{"formula": "WMoS4", "sg": "Pc", "case": "sheet, 1 layer", "xc": "HSEsol", "computed Eg (direct) [eV]": 2.340, "mh* (harmonic average over directions) [mₑ]": 0.433, "observed": "bulk WMoS4 (alloy, P63/mmc): smallest direct gap 1.85 eV (photoluminescence)"}
{"formula": "Nb5W", "sg": "C2/m", "xc": "PBEsol", "D(E) averaged from about 0.4 eV below to about 0.4 eV above EF [states/eV per atom]": 1.187}
{"formula": "Ca2Cu4Zn3Al", "sg": "P-4m2", "case": "neutral vacant Ca site, cell size N_atoms = 30", "xc": "HSE06", "D(E) averaged from about 0.4 eV below to about 0.4 eV above EF [states/eV per atom]": 0.350}
{"formula": "Ge6Si5C", "sg": "Pmm2", "case": "substitutional In on the Si site (site 2 of 5), 1 out of 20", "xc": "r²SCAN", "substitutional energy [eV]": 0.0}
{"formula": "corundum-type In2O3", "sg": "R-3c", "case": "Pd substituting for In, 1 in 12", "xc": "HSE06", "computed largest gap near EF [eV]": 1.926, "computed highest occupied to lowest unoccupied eigenvalue gap [eV]": 0.000, "net spin magnetisation per cell [Bohr magnetons]": 1, "maximum site-projected spin moment [Bohr magnetons]": 0.734, "observed": "undoped In2O3 (corundum (α), R-3c): optical gap 3.7 eV"}
{"formula": "Sn2Ge2Si3", "sg": "P1", "case": "substitutional As on the Si site (site 5 of 6), 1 out of 12", "xc": "r²SCAN", "remark": "doubtful", "substitutional energy [eV]": 0.3}
{"formula": "Ti2C", "sg": "P-3m1", "case": "(10-10) surface plane, t_film = 10.5 Å", "xc": "r²SCAN", "E_vac − EF [eV]": 2.6}
{"formula": "RuAl6Si2", "sg": "P-62m", "case": "(10-10) surface plane, t_film = 11.7 Å", "xc": "PBEsol+DMFT", "maximum long-time d-shell magnetic moment in the paramagnetic phase [Bohr magnetons]": 0.028, "largest instantaneous d-shell magnetic moment [Bohr magnetons]": 1.346, "quasiparticle mass renormalisation": 1.023}